r2SCAN with spin-orbit coupling predicts that Bi3AsTe3 in P21/m has an E_inv (r2SCAN, negative for inverted bands) of 0.26 eV. r2SCANh gives ScTi15O32 in P-4m2, No. 115 a computed energy gap of 0.47 eV. r2SCAN gives the Y5Si4 (101) surface in P4_12_12, No. 92 a work function φ of 3.93 eV. r2SCAN gives the TaNb6Ga (221) surface in Pm-3, No. 200 a work function φ of 3.76 eV. r2SCAN+U predicts that Rb16Fe15TiF48 in I4/mmm, No. 139 has a ΔH_f of -2.81 eV per atom. r2SCAN gives TmLuOs in Pnma a mean atomic volume of 22.2 Å3/atom. r2SCAN predicts that BaLa4Ag5 in P4/mmm, No. 123 has a computed energy gap of 0.00 eV. r2SCAN+rVV10 gives Sr2Ca2Bi2O in I4/mmm, No. 139 a magnetic moment per atom of 0.00 μ_B/atom. RPBE gives the LiCuMnO4 (110) surface in Imma, No. 74 (remark: on (110), N next to Mn, H to O) a final-state energy E_FS for NH3 dissociation (adjacent fragments, RPBE) of -0.06 eV. r2SCAN gives the CaPd2Cu3 (11-20) surface in P6/mmm, No. 191 a work function φ of 4.02 eV. HSE06 gives Vac_{O}⁰ in K2GeTeO6 in R3, No. 146 a M_tot(with vacancy) − M_tot(pristine) of 0.00 Bohr magnetons. r2SCAN+U+rVV10 predicts that ScCrO3 in Pnma has a mass per unit volume of 4.87 g cm⁻³ and an energy above the convex hull of competing phases of 13 meV atom⁻¹. HSE06 gives MgIn2N2 in R-3m, No. 166 a computed direct gap E_g^dir of 1.13 eV and a computed E_g^SOC of 1.06 eV. r2SCAN predicts that Mn2Mo3O8 in P63mc has a mean atomic volume of 11.4 Å3/atom. Experimentally, it has a volume of 11.50 Å³/atom (diffraction). r2SCAN predicts that the Sc2TcSi2 (111) surface in P4/mbm, No. 127 has a surface energy per unit area of 2.00 J m-2. r2SCAN+rVV10 gives NaAlTe3 in P2_1/c, No. 14 a B_0 of 15 GPa. the study of adsorption in HSE06+D4 (starting from r2SCAN's structures) gives the ZrTi3N4 (201) surface in Cmmm, No. 65 a H* adsorption energy ΔE_ads (hybrid DFT, HSE06+D4) of -0.20 eV, a Cl* adsorption energy ΔE_ads (hybrid DFT, HSE06+D4) of -2.37 eV and an E_ads(H) − E_ads(Cl) (HSE06+D4) of 2.17 eV. the study of a defect (r2SCAN, along one configuration coordinate) predicts that Ti on Ag's site in chalcopyrite AgInS2 in I-42d has a FWHM of the defect emission band at 300 K of 0.30 eV and a HR factor of the defect of 8.9. r2SCAN predicts that the Ca3Ga3Ge2TaO14 (01-11) surface in P321, No. 150 (remark: may be polar) has a surface energy per unit area of 1.23 J m-2. a learned potential, in random cells that it relaxed and DFT didn't gives CrIr3 in Pm-3m, No. 221 an E_ord (MLIP energies, cells relaxed with the MLIP and not DFT) of 97 meV atom⁻¹. r2SCAN gives V2Mn3Ga in Cmmm, No. 65 a ΔH_f of -0.28 eV per atom. r2SCANh gives HgZn7Ta8O28 in C2 a mean atomic volume of 13.6 Å3/atom. HSE06 predicts that Zr2MoO4(PO4)2 in Pbcn, No. 60 has a ΔH_f of -2.77 eV per atom. HSE06 predicts that CaCuN in P4_2/mmc, No. 131 has a computed direct gap E_g^dir of 1.43 eV.